ordered Sn<sub>0.5</sub>Si<sub>0.5</sub>O<sub>2</sub> in Cmmm, orthorhombic, biaxial ε<sub>∥</sub> = -3%, (001) plane | HSE06@PBE | theoretical VBM–CBM gap 4.6 eV
Pb3Zr2S7 in I4/mmm | PBEsol (remark: doubtful: the gap is so narrow that the bands may be inverted) | average electron effective mass 0.28 mₑ
Ga<sub>4</sub>Al<sub>2</sub>SbPAs<sub>4</sub> in C2, monoclinic, biaxial ε<sub>∥</sub> = +1%, (001) plane | GFN1-xTB (tight binding) | cell volume per atom 24 Å³ per atom
ReSSe, sheet, on the lattice of WSSe | PBE | DOS within ~0.2 eV of E<sub>F</sub> 1.301 states/eV per atom
SrFCl in P4/nmm, tetragonal | revPBE+D3(BJ) | single-crystal elastic constant C33 73.33 GPa | single-crystal elastic constant C44 25.09 GPa | Poisson's ratio from the Hill-averaged bulk and shear moduli 0.279 | v<sub>L</sub> (polycrystal) 4.532 km s⁻¹ | polycrystalline transverse sound velocity 2.510 km s⁻¹ | elastic Debye temperature θ<sub>D</sub> 305.4 K [experimental value: C33 = 76.8 GPa (ultrasonic and Brillouin scattering), C44 = 28.7 GPa (ultrasonic and Brillouin scattering)]
ZrReS<sub>4</sub> in P-6m2, hexagonal | PBE+D3(BJ) (remark: doubtful) | net magnetic moment μ 0.0 μB per atom
CoNi<sub>3</sub>Ge<sub>2</sub>Si<sub>2</sub> in P4mm, tetragonal, -0.8% uniaxial strain parallel to [001] | LDA | DOS within ~0.2 eV of E<sub>F</sub> 0.232 states/eV per atom
Mg2HfZrO6 in Fm-3m | PBEsol | lowest zone-centre optic mode frequency (negative when imaginary) -304.1 cm^-1
tricalcium diphosphide in P-3m1, trigonal, -1% uniaxial strain parallel to [11-20] | PBEsol | static ε<sub>r</sub> 16
Ge2SiC in P-4m2, +2% biaxial strain in the (100) plane | LAK | cell volume per atom 17 Å³ per atom
Ge<sub>5</sub>Si<sub>9</sub> in Cm, monoclinic | PBE | ΔE<sub>f</sub> 0.0 eV atom⁻¹
orthorhombic cupric selenide, biaxial ε<sub>∥</sub> = +1.6%, (001) plane | PBEsol (remark: doubtful) | average in-plane stress (σ<sub>xx</sub> + σ<sub>yy</sub>)/2 (tensile > 0) 3.018 GPa
molybdenum(IV) selenide, freestanding sheet | LDA | conduction band minimum below the vacuum level 4.0 eV
CuBiOTe in P4/nmm, tetragonal, biaxial ε<sub>∥</sub> = -1%, (100) plane | PBEsol | theoretical VBM–CBM gap 0.0 eV [experimental value: unstrained CuBiOTe (P4/nmm): band gap = 0.4 eV (optical measurement)]
Fe2BiTiO6 in R3, No. 146, +1.6% uniaxial strain parallel to [1-100] | PBEsol (remark: not the ground state) | cell volume per atom 12 Å³ per atom
Mg<sub>3</sub>CdZn<sub>2</sub>O<sub>6</sub> in Cm, monoclinic | LAK | average electron effective mass 0.30 mₑ